{"compound": "SiO2", "space_group": "I41/amd", "system": "on the lattice of GeO2", "method": "rigid-ion Morse (force field)", "remark": "without LO-TO splitting", "highest zone-center phonon frequency [cm-1]": 870, "measured": "unstrained SiO2 (rutile (stishovite), P42/mnm): highest zone-centre phonon = 967 cm⁻¹ (Raman scattering)"}
{"compound": "Ga4PAsSb2", "space_group": "Pmm2", "method": "HSE06", "remark": "without LO-TO splitting", "highest zone-center phonon frequency [cm-1]": 332}
{"compound": "Mg₂PbSiSb₄", "space_group": "I4̄, tetragonal", "system": "(001) in-plane biaxial strain of +1.6%", "method": "r2SCAN", "remark": "without LO-TO splitting", "highest zone-center phonon frequency [cm-1]": 325}
{"compound": "Hf₃MoC₄", "space_group": "Cmmm, orthorhombic", "method": "PBEsol", "remark": "without LO-TO splitting", "highest zone-center phonon frequency [cm-1]": 717}
{"compound": "Ag₂CuSbTe₄", "space_group": "I4̄2m, tetragonal", "system": "-1% strain applied along the [100] axis", "method": "PET-OMAD-S (machine-learned potential)", "remark": "without LO-TO splitting", "highest zone-center phonon frequency [cm-1]": 178}
{"compound": "ordered Sr₀.₅Ca₀.₅ZrO₃", "space_group": "Imm2, orthorhombic", "system": "lattice fixed to that of SrCaTi₂O₆", "method": "r2SCAN", "remark": "without LO-TO splitting", "highest zone-center phonon frequency [cm-1]": 946}
{"compound": "CdGa₄P₄Se", "space_group": "R3m, rhombohedral", "method": "r2SCAN", "remark": "without LO-TO splitting", "highest zone-center phonon frequency [cm-1]": 375}
{"compound": "ordered AuGaS₀.₅Se₁.₅", "space_group": "C2, monoclinic", "method": "r2SCAN", "remark": "doubtful: this method may have relaxed the cell to another structure than the given one; without LO-TO splitting", "highest zone-center phonon frequency [cm-1]": 338}